{"compound": "(11-20) Al4As4SeZn surface", "space_group": "R3m", "system": "6.0 Å film", "method": "vdW-DF3-opt2", "calculated smallest direct gap [eV]": 0.509}
{"compound": "(100) CuGaO4Sn2 surface", "space_group": "C2/m", "system": "5.6 Å film", "method": "hybrid DFT (HSE06)", "calculated smallest direct gap [eV]": 3.327}
{"compound": "(110) AsBa2BiCd surface", "space_group": "Cmc21", "system": "9.1 Å film", "method": "HISS", "calculated smallest direct gap [eV]": 1.068}
{"compound": "CaAl2Si2-type As2BaMg2", "method": "HSE12s+SOC", "calculated smallest direct gap [eV]": 2.102}
{"compound": "(001) ClO3PbV surface", "space_group": "Pnma", "system": "7.1 Å film", "observed": "bulk ClO3PbV (Pnma): band gap = 2.25 eV (powder, diffuse reflectance)", "method": "DFT (r2SCAN)", "calculated smallest direct gap [eV]": 2.636}
{"compound": "Na4InBr5", "space_group": "I4/m", "method": "DFT (LDA)", "calculated smallest direct gap [eV]": 2.785}
{"compound": "ZnP2", "space_group": "Pna21", "observed": "ZnP2 (P41212): smallest direct gap = 2.46 eV (optical spectra)", "method": "hybrid DFT (HSE06)", "calculated smallest direct gap [eV]": 2.562}
{"compound": "(100) SiSn surface", "space_group": "Pmna", "system": "6.3 Å film, hydrogen-capped", "method": "r2SCAN+rVV10", "calculated smallest direct gap [eV]": 1.274}